When the (010) surface of VMn8Si2B9 in Cmcm is calculated with r²SCAN, the E_vac − EF is 4.25 eV.

We ran r²SCAN on the (110) surface of CuAlO2 in Pna21 (remark: may be polar) and found that its surface energy σ is 1.11 J m⁻².

When Cu3VTe2Se2 in Cmm2 is calculated with r²SCAN+rVV10, the D_calc is 5.88 g/cm^3, the formation energy with respect to competing phases is 2 meV atom⁻¹ and the atomisation energy per atom is 3.86 eV per atom.

When SrSiAs2 in I-42d is calculated with HSE, the calculated min. direct gap is 1.71 eV and the calculated SOC-corrected band gap is 1.39 eV.

When TlPr₇V₄O₁₆(AsO₄)₄ in I-42m, No. 121 is calculated with HSE (remark: 4f levels left out), the calculated SOC-corrected band gap is 3.34 eV.

We ran r²SCAN on PZT 75/25 (Pb₄Zr₃TiO₁₂) in Pm, No. 6 and found that its average volume per atom is 14.2 Å3/atom.

Measurements on NaB6 (phase not stated) find a density of 2.12 g/cm³ (300 K, pycnometric). When NaB6 in Cmmm is calculated with r²SCAN, the D_calc is 2.62 g/cm^3 and the formation energy with respect to competing phases is 58 meV atom⁻¹.

In the lab, TbNi2Si2 (I4/mmm) shows a volume of 14.95 Å³/atom (diffraction). We ran r²SCAN on terbium nickel silicide (TbNi₂Si₂) in I4/mmm, No. 139 and found that its average volume per atom is 14.8 Å3/atom.

We ran r²SCAN+rVV10 on GeSiO₄ in P3₁21, No. 152 and found that its electron density-of-states effective mass is 0.48 mₑ, its hole DOS mass is 17.16 mₑ, its smallest splitting between the lowest and next conduction bands near the conduction band minimum is 1.27 eV, its smallest principal value of the conduction-band effective mass tensor is 0.47 mₑ, its effective electron mass mn* in the direction of largest mass is 0.49 mₑ and its magnitude of the exchange splitting of the conduction band edge is 0.00 eV.

We ran r²SCAN+rVV10 on indium selenide (In₁₉Se₁₈) in P-3m1, No. 164 and found that its modulus of rigidity is 7.2 GPa and its Young's modulus E is 18.7 GPa.

When intermetallic NbZn₂Al in P3m1, No. 156 is calculated with r²SCAN, the D_calc is 6.86 g/cm^3, the formation energy with respect to competing phases is 176 meV atom⁻¹, the atomisation energy per atom is 3.39 eV per atom and the DOS(EF) is 0.50 per eV per atom.

When Heusler Pd₂MnSb in Fm-3m, No. 225 is calculated with r²SCAN, the E_form is -0.45 eV per atom.

When the (001) surface of calcium magnesium hafnium oxide (Ca₅MgHfO₈) in Immm, No. 71 is calculated with r²SCAN, the surface energy σ is 0.88 J m⁻².

When the (11-20) surface of NpMo6S8 in R-3 is calculated with RPBE, the Ead of O using RPBE is -0.14 eV, the *CO adsorption energy ΔE from RPBE is -0.99 eV and the ΔE_O* − ΔE_CO* from RPBE is 0.85 eV.

We ran HSE06, as a correction to r²SCAN+rVV10 on the (001) surface of (H₃O)Cd(HCl)BrClF in C2/m, No. 12 and found that its IP (HSE06) is 9.15 eV and its electron affinity χ of the lowest-energy surface calculated with HSE06 is 5.09 eV.

We ran RPBE on the (001) surface of zirconium ruthenium aluminum carbide (Zr₃Ru₁₂AlC₄) in P4/mmm, No. 123 and found that its Ead of N using RPBE is -0.74 eV.

As measured, CaScBO4 (Pnma) has a volume of 11.65 Å³/atom (296 K, diffraction). When CaScBO₄ in Pnma, No. 62 is calculated with r²SCAN, the average volume per atom is 11.4 Å3/atom.

When the (121) surface of LuAP (lutetium orthoaluminate) is calculated with r²SCAN, the E_vac − E_VBM is 6.62 eV.

We ran the study of a defect (r²SCAN, against HSE06's band edges) on Ni on Cu's site in Cu3PS4 in Pmn21 and found that its ΔHf of the defect at EF = E_VBM + Eg/2 in its most favorable growth limit is 0.57 eV.

We ran r²SCAN on the (011) surface of hafnium zirconate (HfZrO₄) in Pmma, No. 51 (remark: on (011), with the saddle 0.54 eV below the gas) and found that its energy barrier for dissociative chemisorption of H₂O(g) with the chosen functional is 0.00 eV.

We ran HSE on BeSiAs₂ in P2₁, No. 4 and found that its average volume per atom is 18.9 Å3/atom.

When intermetallic Ta₂Ru₃Zn₂ in I4/mmm, No. 139 is calculated with r²SCAN, the magnetic moment is 0.00 μB/atom.

When the (001) surface of LaMnSi in P4/nmm is calculated with r²SCAN, the ΔE_ads of undissociated CH₄ at the r²SCAN level is -0.11 eV.

When the (301) surface of BiMn7O12 in C2/m is calculated with r²SCAN, the surface energy σ is 1.08 J m⁻².